Task: estimate the rVV10 result for Ti<sub>2</sub>AlN (P6<sub>3</sub>/mmc, #194).
Answer: longitudinal sound velocity 8.58 km/s, shear-wave speed 5.27 km/s and θ<sub>D</sub> 729 K
When Ti2AlN (P63/mmc) is measured, the longitudinal speed of sound is 8.7 km/s (polycrystal, ultrasonic pulse echo), the transverse speed of sound is 5328 m/s, or 5.328 km/s (211 MAX phase) and the Debye temperature is 761 K (211 MAX phase, calorimetric).

Q: What does SCAN give for KPb2Cl5 (P21/c) (remark: it relaxed far from the starting structure)?
A: The heat of formation is -1.58 eV/atom.

Task: estimate the BLYP result for wurtzite AlN.
Answer: length of lattice vector a 3.142 Å and lattice parameter c 5.053 Å
When it is measured, a = 3.112 Å (wurtzite).

Q: What does MS2 give for Nb<sub>2</sub>AlC MAX phase?
A: The heat of formation is -0.55 eV/atom.

Q: What does r2SCAN meta-GGA give for orthorhombic BaI2 (Pnma)?
A: The heat of formation is -2.08 eV/atom.
Experimentally, it has a formation enthalpy of -602 kJ/mol (298 K).

Q: What does r2SCAN+rVV10 give for zinc-blende CdS (F-43m)?
A: The elastic tensor component C<sub>33</sub> is 74.3 GPa, the elastic tensor component C<sub>44</sub> is 24.7 GPa and the elastic tensor component C<sub>66</sub> is 24.7 GPa.

Q: What does optB88-vdW give for CsTmZnTe<sub>3</sub> (Cmcm, #63)?
A: The heat of formation is -1.14 eV/atom.

Task: estimate the r2SCAN meta-GGA result for TbPO4 (I41/amd) (remark: of the electrons alone, at long wavelengths).
Answer: n<sub>max</sub> − n<sub>min</sub> 0.102

Q: What does r2SCAN+U+rVV10 with independent particles and G0W0's gap, at 589 nm give for Sr<sub>2</sub>CuO<sub>2</sub>Br<sub>2</sub> (I4/mmm, #139) (r2SCAN+U+rVV10 relaxed structure)?
A: The refractive index (RI) is 2.21 and the n<sub>max</sub> − n<sub>min</sub> is 0.338.

Q: What does vdW-DF2 give for dwornikite (NiSO<sub>4</sub>·H<sub>2</sub>O)?
A: The polycrystalline shear modulus G is 30.3 GPa, the isotropic modulus of elasticity E is 78.1 GPa, the polycrystalline Poisson's ratio ν is 0.289, the elastic tensor component C<sub>11</sub> is 144 GPa, the elastic tensor component C<sub>12</sub> is 62.2 GPa and the elastic tensor component C<sub>13</sub> is 37.2 GPa.

Q: What does r2SCAN+D3 give for orthorhombic ZnSb (Pbca, #61)?
A: The polycrystalline shear modulus G is 36.3 GPa, the isotropic modulus of elasticity E is 90.4 GPa, the polycrystalline Poisson's ratio ν is 0.244, the elastic tensor component C<sub>11</sub> is 106 GPa, the elastic tensor component C<sub>12</sub> is 34.6 GPa and the elastic tensor component C<sub>13</sub> is 35.0 GPa.
As measured, it has a shear modulus of 30.6 GPa (polycrystal, 295 K, from ultrasonic speeds and density), a Young's modulus of 80.6 GPa (single crystal, 300 K, Hill average of ultrasonic elastic constants) and a Poisson's ratio of 0.253 (single crystal, 300 K, Hill average of ultrasonic elastic constants).

Task: estimate the r2SCAN with spin-orbit coupling result for vacancy-ordered double perovskite Cs<sub>2</sub>SnBr<sub>6</sub> (structure relaxed with r2SCAN+rVV10).
Answer: computed energy band gap 1.60 eV

Task: estimate the r2SCAN meta-GGA result for wolframite-type MnMoO4 (P2/c).
Answer: average volume per atom 11.2 Å³ per atom
In experiments on MnMoO4 (C2/m), the volume is 14.23 Å³/atom (diffraction).

Task: estimate the DFT (PBE) result for B27 FeB.
Answer: polycrystalline shear modulus G 142 GPa, isotropic modulus of elasticity E 365 GPa, polycrystalline Poisson's ratio ν 0.290, elastic tensor component C<sub>11</sub> 379 GPa, elastic tensor component C<sub>12</sub> 247 GPa and elastic tensor component C<sub>13</sub> 189 GPa
As measured, FeB (Pnma) has a Young's modulus of 343 GPa (298 K) and a Poisson's ratio of 0.15.

Task: estimate the HSE06 with spin-orbit coupling result for Sn<sub>2</sub>P<sub>2</sub>Se<sub>6</sub> (P2<sub>1</sub>/c, #14) (structure relaxed with r2SCAN+rVV10).
Answer: computed E<sub>g</sub> (direct) 1.85 eV
Experimentally, it has a band gap of 1.73 eV (single crystal).

Q: What does r2SCAN+D3 give for perovskite YTiO<sub>3</sub>?
A: The computed E<sub>g</sub> (direct) is 0.28 eV.
Experimentally, it has a band gap of 1.0 eV (orthorhombic perovskite, Mott gap).

Q: What does HSEsol give for inverse perovskite LiBaF<sub>3</sub>?
A: The computed energy band gap is 8.68 eV.
Experimentally, it has an optical gap of 10.08 eV (single crystal, VUV absorption edge).

Task: estimate the HSE06 hybrid DFT result for cubic perovskite CsSnCl<sub>3</sub>.
Answer: average volume per atom 35.1 Å³ per atom
In experiments on CsSnCl3 (Pm-3m), the volume is 33.35 Å³/atom (diffraction).

Task: estimate the r2SCAN meta-GGA result for Ba2CuTeO6 (C2/m) (remark: with HSE06's ε∞).
Answer: NAC-corrected ω<sub>max</sub> at Γ 720 cm-1

Task: estimate the PBE+D3 result for ZnCr<sub>2</sub>O<sub>4</sub> (Fd-3m, #227).
Answer: average volume per atom 10.3 Å³ per atom
In the lab, it shows a volume of 10.32 Å³/atom (298 K, diffraction).

Q: What does DFT (PBEsol) give for Rb<sub>3</sub>Nb<sub>2</sub>AsSe<sub>11</sub> (Cc, #9)?
A: The computed energy band gap is 1.11 eV.

Q: What does r2SCAN meta-GGA give for BeAl<sub>2</sub>O<sub>4</sub> (Pnma, #62)?
A: The energy of cohesion is 6.42 eV/atom.

Q: What does r2SCAN meta-GGA give for Eu (Im-3m)?
A: The spin moment at the Eu site is 7.28 μB.
Experiment gives Eu (phase not stated) an ordered moment of 5.9 μB (for Eu, 4.2 K, neutron diffraction).

Task: estimate the r2SCAN+D4 result for Er-211 (BaEr<sub>2</sub>CuO<sub>5</sub>) (remark: 4f moments left out).
Answer: spin moment at the Cu site 0.63 μB